Simulation summary

rSCAN gives Bi2ScAlO6 (R3) a volume of 12.3 Å³ per atom.
r2SCAN+SOC predicts that V4W (R-3m) has a density of states within about 0.2 eV of the Fermi level of 1.371 states/eV per atom.
HSE06+D3(BJ) predicts that Ta3TeS (Cmcm) (remark: doubtful: the reference from which the result counts may be unsound) has an energy of mixing from Ta3Te2 and Ta3S2 in the I4/mmm structure of 31.88 meV/atom.
DFT-HSE06 predicts that PdP2 (C2/c) (-1.6% uniaxial deformation along [001]) has a calculated smallest direct gap of 1.529 eV, an energy relative to the unstrained cell of 4.298 meV/atom and a uniaxial stress, positive in tension of -5.098 GPa.
TASK predicts that cubic ZnO2 (ε_biax = +2% in the (001) plane) has a calculated band gap of 3.56 eV. Experiment gives ZnO2 (Pa-3) a band gap of 4.6 eV (nanostructure, optical absorption).
SevenNet-l3i5 (machine-learned potential) predicts that B2 InPd (+0.8% uniaxial deformation along [110]) has a lowest optical phonon at the zone centre (negative if imaginary) of 123.0 cm⁻¹.
DFT-r2SCAN predicts that Cu2CaSiS4 (I-42m) has a hole mass (harmonic mean over directions) of 0.847 m_e.
DFT-PBEsol predicts that Cd5SSe4 (I-4) (remark: doubtful) has a mean electronic relative permittivity of 7.822, a mean lattice thermal conductivity at 300 K of 8.193 W/(m K), a lattice thermal conductivity across the c axis at 300 K of 8.247 W/(m K), a lattice thermal conductivity along the c axis at 300 K of 8.086 W/(m K), a mean lattice thermal conductivity at 300 K with a single isotope of each element of 8.418 W/(m K) and a long-wavelength refractive index (mean over directions) of 2.797.